Computed values

YGaO2Se (space group P4mm)
functional: DFT-PBEsol
lowest optical phonon frequency at Γ (imaginary shown as negative): 116.8 cm⁻¹

In₃Al₄P₄As₃ (space group R3m, no. 160)
functional: optB86b-vdW
remark: doubtful: it includes the strain energy of another functional's geometry
E_form: -0.38 eV atom⁻¹

RbZnAs (space group P4/nmm, no. 129)
functional: N12
second-order elastic constant C44: 10.42 GPa
Poisson's ratio νH in the Hill approximation: 0.154
polycrystalline longitudinal sound velocity: 2.625 km s⁻¹
transverse acoustic velocity vT in polycrystalline form: 1.678 km s⁻¹
elastic-constant Debye temperature TD: 184.6 K

Rb₂NaInCl₄ (space group P2/m, no. 10)
functional: hybrid DFT (HSE06)
average volume per atom: 32.6 A^3/atom

InGa₆P₇ (space group Imm2, no. 44)
functional: DFT-PBEsol
calculated VBM–CBM gap: 1.35 eV

ZnBiI (space group Cmcm, no. 63), +1.6% strain along the [001] axis, no transverse cell relaxation
functional: HSE06+D3(BJ)
calculated minimum direct band gap: 0.416 eV

ordered Mg₀.₂₅Hg₀.₂₅Zn₀.₅Se (space group R3m, no. 160)
functional: DFT (r2SCAN)
electron effective mass: 0.10 m_e

SnPbSe₄O₁₂ (space group P1̄, no. 2)
functional: hybrid DFT (HSE06)
remark: doubtful: it includes the strain energy of another functional's geometry
ΔH_mix relative to SnSe₂O₆ (P21/c) and PbSe₂O₆ (P21/c): -2.052 meV/atom

GePbCSn (space group Cc), at 5 GPa
functional: PET-OMAD-S (machine-learned potential)
lowest optical phonon frequency at Γ (imaginary shown as negative): 43.86 cm⁻¹

B2NP (space group Pmc21), -3.6% biaxial strain in the (100) plane, other dimensions held
functional: DFT-PBEsol
E_strained − E_unstrained: 49.83 meV/atom
⟨σ∥⟩ (tension positive): -27.64 GPa

Ru4Al3In9 (space group P1), +1.2% biaxial strain in the (001) plane
functional: r2SCAN+D3(BJ)-ATM
E_strained − E_unstrained: 3.179 meV/atom
⟨σ∥⟩ (tension positive): 1.992 GPa

BeZnCd2S4 (space group P-42m)
functional: DFT (r2SCAN)
electron effective mass: 0.22 m_e

InGaTe₃ (space group P2₁/m, no. 11)
functional: HSE06+D3(BJ)
calculated minimum direct band gap: 0.483 eV

La2AgCu (space group P4/mmm)
functional: r2SCAN+SOC
density of states N(E) averaged over approximately EF ± 0.2 eV: 0.889 states/eV per atom
mean magnitude of the group velocity on the Fermi surface: 4.224 10⁵ m/s

ordered Mg₀.₅Zn₀.₅Ga₂O₄ (space group R3m, no. 160)
functional: DFT (r2SCAN)
remark: without LO-TO splitting
highest Γ-point phonon frequency: 727 cm⁻¹

ordered Ti₁.₅Hf₀.₅In (space group P4/mmm, no. 123)
functional: r2SCAN+SOC
E_form: -0.18 eV atom⁻¹

CdSnPAs (space group I2₁2₁2₁, no. 24)
functional: rev-vdW-DF2
remark: doubtful: it includes the strain energy of another functional's geometry
E_form: -0.08 eV atom⁻¹

Ti₃N₂ (space group R3̄c, no. 167)
functional: HSE12
average volume per atom: 10.9 A^3/atom

zinc silicate-III (space group Pnma, no. 62), (010) biaxial strain, ε∥ = +1%, ε⊥ = 0
functional: DFT (r2SCAN)
static εr: 6.5
expt.: unstrained Zn2SiO4 (willemite): static permittivity = 6.6 (ceramic, millimeter-wave frequency)

LiGaSSe (space group I212121), -3% biaxial strain in the (010) plane
functional: SevenNet-0 (machine-learned potential)
remark: without LO-TO splitting
highest Γ-point phonon frequency: 317 cm⁻¹

CuCOBr (space group Pmn2₁, no. 31)
functional: HSE06+D3
remark: without LO-TO splitting
highest Γ-point phonon frequency: 2216 cm⁻¹

wurtzite aluminum nitride, strained +2.25% in shear between [0001] and [11̄00]
functional: GLLB-SC
calculated VBM–CBM gap: 6.51 eV
expt.: unstrained AlN (adamantine, P63mc): band gap = 6.2 eV (300 K)

MgO (space group Fm-3m), +0.8% uniaxial strain along [110]
functional: PBE0
calculated VBM–CBM gap: 7.15 eV
expt.: unstrained MgO (Fm-3m): band gap = 8.0 eV (probably optical gap)

ZrTiSnS₆ (space group P3m1, no. 156), +2% uniaxial deformation along [112̄0]
functional: rVV10
remark: without LO-TO splitting
highest Γ-point phonon frequency: 343 cm⁻¹

MnCr₂Se₄ (space group P1̄, no. 2)
functional: DFT (LDA)
highest spin moment of any atom: 4.187 μ_B

ordered Zn₀.₅Cd₀.₅Se (space group Pmc2₁, no. 26)
functional: r2SCAN0
calculated VBM–CBM gap: 2.80 eV
expt.: Zn0.5Cd0.5Se (alloy, F-43m): band gap = 2.1 eV (experimental value quoted from Adachi's 2009 compilation)

SrCa3Ag6Ge2 (space group R3m)
functional: hybrid DFT (HSE06)
calculated VBM–CBM gap: 0.00 eV

ordered NaBa₀.₅Sr₀.₅As (space group P4̄m2, no. 115)
functional: r2SCAN+D3(BJ)
lowest optical phonon frequency at Γ (imaginary shown as negative): 63.06 cm⁻¹
direction-averaged optical dielectric constant: 5.899
static refractive index n(0) averaged over directions: 2.429

Ca₆AgAuGa₄ (space group I4/mmm, no. 139)
functional: DFT-PBEsol
density of states N(E) averaged over approximately EF ± 0.4 eV: 0.508 states/eV per atom

Sc2GeSb2Te7 (space group P-3m1)
functional: r2SCAN+rVV10
calculated minimum direct band gap: 0.525 eV

BaSrAs2 (space group P-6m2), on the lattice of BaCaAs2
functional: hybrid DFT (HSE06)
calculated minimum direct band gap: 1.131 eV

ordered MgSn₀.₅Si₀.₅P₂ (space group I4̄, no. 82)
functional: DFT (r2SCAN)
polycrystalline longitudinal sound velocity: 6.324 km s⁻¹
transverse acoustic velocity vT in polycrystalline form: 3.417 km s⁻¹
elastic-constant Debye temperature TD: 400.4 K